Q: What does GGA-PBE give for monoclinic MgPb4SnS6 [P2/m, no. 10]?
A: The formation energy is -0.64 eV/atom.

Task: estimate the AM05 result for Fe substituting for Co (site 4 of 4) in Co8GeSi7 [R3] (1 in 16) (remark: doubtful: it includes the strain energy of another functional's geometry).
Answer: substitution energy 0.31 eV

Task: estimate the GGA-PBEsol result for the (11-20) rhombohedral NiCu3 surface [R-3m, no. 166] (thickness t = 3.7 Å).
Answer: surface energy 2.11 J/m2

Q: What does r²SCAN give for the (11-20) trigonal ScGaN2 surface [P3m1, no. 156] (thickness t = 10.1 Å) (remark: doubtful: it includes the strain energy of another functional's geometry)?
A: The surface energy is 1.46 J/m2.

Task: estimate the GGA-PBEsol result for monoclinic SnGeSb2Te5 [Cm, no. 8].
Answer: shortest distance between two atoms 2.820 Å

Q: What does MACE-MPA-0 (machine-learned potential) give for dolerophanite (Cu2SO5)?
A: The formation energy is -1.09 eV/atom.
When it is measured, the formation enthalpy is -917 kJ/mol (powder, 298.15 K, HCl solution calorimetry).

Task: estimate the GGA-PBE result for the (100) orthorhombic TiPtSi2 surface [Pmn21, no. 31] (thickness t = 8.0 Å).
Answer: density of states within about 0.2 eV of the Fermi level 0.495 states/eV per atom

Q: What does HSEsol give for the (11-20) trigonal InAlAsSb surface [P3m1, no. 156] (thickness t = 13.0 Å)?
A: The calculated band gap is 1.39 eV.